{"compound": "Rb2Si2Se5", "space_group": "C2/c", "system": "neutral Se vacancy (site 3 of 6), 36-atom cell", "method": "GW (G0W0@PBEsol)", "calculated widest gap near the Fermi level [eV]": 3.825, "calculated gap between filled and empty levels [eV]": 3.825}
{"compound": "(001) Pd2Ge3 surface", "space_group": "Pnma", "system": "t_film = 9.5 Å", "method": "r2SCAN+SOC", "density of states within about 0.2 eV of the Fermi level [states/eV per atom]": 0.304}
{"compound": "Ta3VCu2", "space_group": "Amm2", "method": "PBEsol", "calculated band gap [eV]": 0.0}
{"compound": "YZr5Ti6Ir6", "space_group": "Cm", "system": "pair arrangement: intermediate", "method": "PBEsol", "remark": "doubtful: the cell, or its vacuum, may be too small for this result", "interaction energy of the pair (negative for attraction) [eV]": -0.019}
{"compound": "(010) Sr2ScBiO6 surface", "space_group": "P2_1/c", "system": "t_film = 11.6 Å", "method": "r2SCAN", "electron affinity [eV]": 4.6}
{"compound": "K2InBiCl6", "space_group": "R3", "system": "neutral K interstitial, periodic cell with 30 atoms", "method": "LDA", "calculated widest gap near the Fermi level [eV]": 1.950, "calculated gap between filled and empty levels [eV]": 0.000}
{"compound": "AgGaTe2", "space_group": "I-42d", "system": "Zr substituting for Ag, 1 in 8", "experiment": "undoped AgGaTe2 (chalcopyrite, I-42d): band gap = 1.32 eV (298 K, direct)", "method": "HSE12s", "remark": "doubtful: the moment doesn't fit the electron count, so bands are partly filled on this k-mesh", "calculated widest gap near the Fermi level [eV]": 0.398, "calculated gap between filled and empty levels [eV]": 0.000, "net spin moment of the cell [μB]": 2.499, "largest spin moment on one atom [μB]": 1.138}
{"compound": "Mg2Cd4SeS4Te", "space_group": "Cm", "method": "r2SCAN", "hole mass (harmonic mean over directions) [m_e]": 0.521, "energy of mixing from Mg2Cd4Se5Te and Mg2Cd4S5Te in the Cm structure [meV/atom]": 1.419}
{"compound": "(110) Hf5Te4 surface", "space_group": "I4/m", "system": "t_film = 22.5 Å", "method": "r2SCAN+rVV10", "density of states within about 0.2 eV of the Fermi level [states/eV per atom]": 0.497}
{"compound": "PtPd4Bi", "system": "(010)-cut slab, ≈8-Å-thick layer with the outermost Pd substituted by Zn, indices in the ordered crystal's lattice basis", "method": "HSE06", "remark": "doubtful", "work function [eV]": 4.0}
{"compound": "L12 TiRh3", "system": "Lu atom occupying a Ti lattice site, 25% Lu doping", "method": "PBEsol", "density of states within about 0.4 eV of the Fermi level [states/eV per atom]": 0.939}
{"compound": "Ca5Pb3", "space_group": "P63/mcm", "system": "(10-11) surface, 7.8 Å film", "method": "r2SCAN", "density of states within about 0.2 eV of the Fermi level [states/eV per atom]": 0.641}
{"compound": "Cu2SiTe4", "space_group": "I-42m", "method": "r2SCAN+D3(BJ)+SOC", "remark": "doubtful: it includes the strain energy of another functional's geometry", "energy of formation [eV/atom]": 0.0}
{"compound": "Bi5SbS4Te5", "space_group": "Cm", "system": "sheet, 1 layer", "method": "SG4", "hole mass (harmonic mean over directions) [m_e]": 0.445}
{"compound": "RhPt2Pd8", "space_group": "C2/m", "system": "(001) surface, 11.8 Å film", "method": "SOGGA", "density of states within about 0.2 eV of the Fermi level [states/eV per atom]": 2.084}
{"compound": "ST12 Ge", "system": "substitutional W dopant (site 1 of 2), on 1 of 48 sublattice sites", "method": "B1WC", "calculated widest gap near the Fermi level [eV]": 0.861, "calculated gap between filled and empty levels [eV]": 0.861, "net spin moment of the cell [μB]": 2, "largest spin moment on one atom [μB]": 1.318}
{"compound": "TaRh3", "system": "(111)-cut slab, thickness ~11 Å, Zn replacing the outermost Rh atoms", "method": "PBEsol+DMFT", "largest lasting moment of a d shell in the paramagnet [μB]": 0.064, "largest instantaneous moment of a d shell [μB]": 1.244, "mass enhancement of the quasiparticles": 1.047}
{"compound": "La3Zn2Sn2", "space_group": "Immm", "system": "neutral O interstitial, periodic cell with 35 atoms", "method": "PBEsol", "density of states within about 0.4 eV of the Fermi level [states/eV per atom]": 0.808}
{"compound": "PdSnSe4", "space_group": "P2_1/c", "method": "MS-B86bl", "density of states within about 0.4 eV of the Fermi level [states/eV per atom]": 0.412}
{"compound": "ScAl4N5", "space_group": "I-4m2", "system": "neutral Al vacancy (site 1 of 2), 50-atom cell", "method": "r2SCAN+D3(BJ)-ATM", "net spin moment of the cell [μB]": 3, "largest spin moment on one atom [μB]": 0.630}
{"compound": "(110) Ag8Ga surface", "space_group": "I4/mmm", "system": "t_film = 12.1 Å", "method": "SG4", "work function [eV]": 4.1}
{"compound": "(111) Y6In2N surface", "space_group": "Fm-3m", "system": "t_film = 5.5 Å", "method": "r2SCAN", "mean distance to the nearest neighbour [Å]": 2.605, "distance between the film's outermost nuclei [Å]": 2.900, "shortest distance between two atoms [Å]": 2.394}
{"compound": "KBa2O6I", "space_group": "R-3", "method": "HSE06", "calculated widest gap near the Fermi level [eV]": 4.764, "calculated gap between filled and empty levels [eV]": 4.764}
{"compound": "RuB2", "space_group": "Pmmn", "system": "Al atom occupying a B lattice site, on 1 of 16 sublattice sites", "method": "r2SCAN", "substitution energy [eV]": 1.9}
{"compound": "(010) Mg2CuNiGe2 surface", "space_group": "Ibam", "system": "t_film = 18.5 Å", "method": "PBEsol", "surface energy [J/m2]": 0.9}
{"compound": "(010) Ca2Zn3Al surface", "space_group": "Cm", "system": "t_film = 8.9 Å", "method": "HSE06", "remark": "doubtful: it includes the strain energy of another functional's geometry", "surface energy [J/m2]": 1.0}
{"compound": "PdSe", "space_group": "R3m", "system": "neutral vacancy on the Se sublattice, periodic cell with 30 atoms", "method": "r2SCAN", "mean outward shift of the defect site's first shell of neighbours [Å]": -0.034, "largest shift of a host atom [Å]": 0.185}
{"compound": "NiAs-type AlAs", "system": "Cu atom occupying an Al lattice site, 16.7% Cu doping", "method": "TASK", "density of states within about 0.4 eV of the Fermi level [states/eV per atom]": 0.304}
{"compound": "Ag3GaTe4", "space_group": "I-42m", "method": "r2SCAN", "density of states within about 0.4 eV of the Fermi level [states/eV per atom]": 0.577}
{"compound": "α-UO3", "space_group": "P-3m1", "system": "neutral H interstitial, periodic cell with 36 atoms", "experiment": "UO3 (P-3m1): band gap = 2.26 eV (film, UV-vis spectroscopy)", "method": "r2SCAN", "calculated widest gap near the Fermi level [eV]": 1.928, "calculated gap between filled and empty levels [eV]": 0.000}
{"compound": "ScHfIr2", "space_group": "P4/mmm", "method": "r2SCAN", "volume [Å³/atom]": 17}
{"compound": "(001) Pd5AuAl6 surface", "space_group": "P2/m", "system": "t_film = 13.0 Å", "method": "r2SCAN", "work function [eV]": 4.8}